| Crystal | Space group | Case | observed | Functional | Theoretical energy gap [eV] |
|---|---|---|---|---|---|
| U2TlSe6 | Immm | (1 0 0) face, 3.9 Å thick film | - | PBEsol | 0.00 |
| ordered In0.4Al0.6Sb | I-4m2 | (1 0 0) face, 8.9 Å thick film | - | HISS | 1.44 |
| Mo3CoNi2Si3 | Imm2 | (0 1 0) face, 6.1 Å thick film | - | MS-B86bl | 0.00 |
| MgSnO3 | R3c | - | MgSnO3 (phase not stated): optical gap = 3.38 eV (film, direct allowed, spray-deposited from 1:1 Mg:Sn solution, annealed at 500 C, Tauc plot) | SCAN | 3.15 |
| MgRhIn2 | Cmcm | (0 0 1) face, 4.2 Å thick film | - | PBEsol | 0.00 |
| Mg2Sc2Zr | - | (001) film, about 11 Å thick (on the ordered crystal's own axes) | - | HSE06 | 0.00 |
| In3P2Sb | Cm | - | - | LDA | 0.00 |
| Ti4Ir3 | P-1 | (0 0 1) face, 11.7 Å thick film | - | HSE06 | 0.00 |
| BaCaZn | - | (100) surface slab, thickness ≈ 14 Å, indices referred to the ordered cell, Mg substituted for the outermost Ca | - | LDA | 0.00 |
| TiMo2Al2 | P4/mbm | (1 0 0) face, 10.1 Å thick film | - | HSE06 | 0.00 |
| Ba8Au2P | C2/m | (1 1 0) face, 15.9 Å thick film | - | HSE06 | 0.00 |
| Ta2NbP3 | - | (10-10) surface slab, film thickness ca. 10 Å, Miller–Bravais indices {11-20} in the hexagonal parent, W substitution at the outermost Ta positions | - | HISS+SOC | 0.00 |
| Ti2Mo2N3 | I4/mmm | (100) surface, 6.3 Å film | - | HSE06 | 0.00 |
| CdSb2 | P-3m1 | - | - | PBEsol | 0.00 |
| Mn3Sn | - | (10-10) surface slab, roughly 9 Å in thickness, outermost Sn sites occupied by Pt | - | HSE06 | 0.00 |
| Mg3CuAl3Ge2 | P-62m | - | - | HSE12s | 0.00 |
| Sc5Fe | C2/m | (1 0 0) face, 15.3 Å thick film | - | r2SCAN+rVV10 | 0.00 |
| ordered PtS1.5Se0.5 | P21/m | 2D sheet, number of layers: 1 | - | r2SCAN+D3(BJ) | 1.81 |
| Pt4PdZn5 | P4/mmm | (110) surface, 4.0 Å film | - | PBEsol | 0.00 |
| Pb2MoO5 | I4mm | - | Pb2MoO5 (C2/m): band gap = 4.25 eV (single crystal, optical absorption edge) | HSE06 | 3.31 |
| Ru4Pt | P63/mmc | - | - | HSE06 | 0.00 |
| IrPd2Te6 | P-31m | (10-10) face, 6.2 Å thick film | - | HISS | 0.00 |
| BaAg2SnTeS2Se | P1 | - | - | HSE06 | 1.44 |
| zinc-blende BeTe | - | - | band gap = 2.8 eV (zinc blende, 300 K, indirect, optical reflection) | HSE06 | 2.66 |